PBE0@PBE gives Cd2ZnCl6 (P-3m1) a computed band-gap energy of 5.8 eV.
GGA-PBEsol gives ZrO2 (P42/nmc) (+1.2% uniaxial strain along [001]) a volume per atom of 11 Å3/atom. Experimentally, unstrained ZrO2 (P42/nmc) has a volume of 11.13 Å³/atom (diffraction).
PBE+U predicts that Li₂NiO₂F (C2/m) has a volume per atom of 9 Å3/atom.
SevenNet-0 (machine-learned potential) predicts that HgCdSTe (R3m) has a volume per atom of 31 Å3/atom.
r2SCAN+D3(BJ) predicts that Sr2ScTaO6 (C2/c) has a computed lowest direct bandgap of 3.997 eV.
GGA-PBE gives PZT 50/50 (Pb₂ZrTiO₆) (I4mm) ((001) in-plane biaxial strain of -2.4%, no out-of-plane cell relaxation) an elastic strain energy of 17.80 meV per atom and an average in-plane stress (σxx + σyy)/2 (tensile > 0) of -9.148 GPa.
LDA+U gives Mg₃ZnO₄ (Pm3̄m) (uniaxially strained by +1.2% along [111]) a volume per atom of 9 Å3/atom.
GGA-PBEsol predicts that Ni₃Al₄ (C2/m) (uniaxially strained by -2.4% along [100], zero transverse strain) has a computed band-gap energy of 0.0 eV.
r²SCAN gives Y₃ScCu₄ (Im3̄m) ((001) in-plane biaxial strain of +3%) an average in-plane stress (σxx + σyy)/2 (tensile > 0) of 3.815 GPa.
GGA-PBE gives TiNbSiGe (Pmm2) ((001) in-plane biaxial strain of +1%) a volume per atom of 16 Å3/atom.
Stillinger-Weber (force field) gives CdZnSeTe (R3m) ((0001) in-plane biaxial strain of +1.6%) a volume per atom of 29 Å3/atom.
GGA-PBE gives Sc₄InAl₃N₈ (C2/m) (uniaxially strained by +0.5% along [100]) an orientationally averaged effective hole mass (harmonic average) of 0.460 m_0, an elastic strain energy of 0.203 meV per atom and a longitudinal stress in uniaxial tension (+) or compression (−) of 1.202 GPa.
PET-OMat-S (machine-learned potential) predicts that VZn₃ (Pm3̄m) has a heat of formation of 0.0 eV per atom.
GGA-PBE gives Cr4OSe3Cl4 (Pmm2) (on the lattice of Cr4OS3Cl4) a magnetization M of 1.0 μB/atom.
GGA-PBEsol gives hcp zinc a density of electronic states g(E) within roughly 0.2 eV on either side of the Fermi level of 0.183 states/eV per atom, a mean magnitude of the group velocity on the Fermi surface of 14.37 10⁵ m/s and a melting point of 660.8 K. In the lab, it shows a melting point of 419 °C, or 692 K (approximate).
GGA-PBEsol gives TaTiSi₂ (R3̄m) ((0001) in-plane biaxial strain of -1%) a volume per atom of 16 Å3/atom.